1. InGaNSb [Pmm2]: PET-OMAD-S (machine-learned potential) bulk modulus 68 GPa
2. ordered Mg0.25Cd0.375Hg0.375S [P222]: PET-OMAD-S+D3(BJ) (machine-learned potential) volume 23.6 Å³ per atom
3. ordered PbS0.25Se0.25Te0.5 [Pmm2]: GFN1-xTB (tight binding) (remark: without LO-TO splitting) highest zone-center phonon frequency 233 cm⁻¹
4. CrBr2 [C2/m], at 6 GPa: DFT-LDA (remark: not the ground state; doubtful) volume 20.2 Å³ per atom
5. B2 RhAl [Pm-3m]: GGA-PBE (remark: without LO-TO splitting) highest zone-center phonon frequency 274 cm⁻¹
6. ReSTe [P-6m2], under 2 GPa: PBE+D3(BJ) volume 19.4 Å³ per atom [measured: ReSTe (F-43m) at ambient pressure: volume = 21.11 Å³/atom (296 K, diffraction)]
7. Na2H6SnSe6, 2D sheet: PBE+D3(BJ) hole mass (harmonic mean over directions) 1.810 m_e
8. Pb2SnTiO6 [P4/mmm]: MACE-MPA-0 (machine-learned potential) elastic constant C44 80.18 GPa, Poisson's ratio (Hill average) 0.285, longitudinal speed of sound in a polycrystal 5.628 km/s, transverse speed of sound in a polycrystal 3.085 km/s, elastic Debye temperature 432.9 K
9. AgCuGa2Se4 [I-4]: GGA-PBEsol (remark: doubtful: the gap is so narrow that the bands may be crossed or inverted) computed band gap 0.08 eV
10. Ba2AlNbO6 [P4/mmm]: GGA-PBE (remark: doubtful) hole mass (harmonic mean over directions) 1.371 m_e
11. Ti8C5 [R-3m]: RPBE density of states within about 0.4 eV of the Fermi level 0.509 states/eV per atom
12. NaAgCuF4 [Pc], +6.75% shear strain between [010] and [001]: PBEsol+U (remark: doubtful) hole mass (harmonic mean over directions) 7.418 m_e
13. BiSbTe3 [R3m]: PET-OMat-S+D3(BJ) (machine-learned potential) formation energy -0.17 eV per atom
14. Y2CoAsO7 [Imma]: PBE+U volume 11.6 Å³ per atom
15. WMo2C3 [P-6m2]: PET-OMAD-S (machine-learned potential) shear modulus (Hill average) 225.8 GPa, Young's modulus (Hill average) 553.8 GPa, elastic constant C11 588.6 GPa, elastic constant C12 176.2 GPa, elastic constant C13 188.2 GPa, elastic constant C33 783.9 GPa
16. HfZr2VN4 [P4mm], +2% biaxial (001) strain at constant perpendicular cell length: GGA-PBE density of states within about 0.2 eV of the Fermi level 0.478 states/eV per atom, spin polarisation near the Fermi level 33.98 %, largest spin moment on one atom 1.722 μB, energy relative to the unstrained cell 15.67 meV/atom, mean in-plane stress, positive in tension 10.74 GPa
17. ordered Ta0.5Nb0.5C [Cm], uniaxial strain ∥ [100]: -1.5%: GGA-PBE longest distance from C to its first shell of neighbours 2.251 Å, mean transverse strain 0.394 %
18. Rb5CuSe3 [P-62m], (11-20) biaxial strain, ε = +3%: GGA-PBE (remark: doubtful: the gap is so narrow that the bands may be inverted) hole mass (harmonic mean over directions) 2.868 m_e
19. ordered MoS0.5Se1.5, 2D sheet, +1.5% in-plane biaxial strain: GGA-PBEsol mean electron effective mass 0.48 electron masses
20. ordered SrTi0.5Zr0.5O3 [I4/m]: GGA-PBEsol formation energy -3.34 eV per atom
21. Cu3In2AlO6 [C2/m]: GGA-PBEsol lowest optical phonon at the zone centre (negative if imaginary) 81.03 cm⁻¹
22. alpha-Li3AlH6, uniaxially strained by +3% along [0001], zero transverse strain: AM05 mean electron effective mass 0.62 electron masses
23. CoNi3Si8 [I4/mmm]: r²SCAN (remark: doubtful) density of states within about 0.4 eV of the Fermi level 0.141 states/eV per atom
24. Y2ScInN4 [R3m]: PET-MAD-S 1.6 (machine-learned potential) shear modulus (Hill average) 104.0 GPa, Young's modulus (Hill average) 258.2 GPa, elastic constant C11 322.4 GPa, elastic constant C12 95.15 GPa, elastic constant C13 80.88 GPa, elastic constant C33 339.6 GPa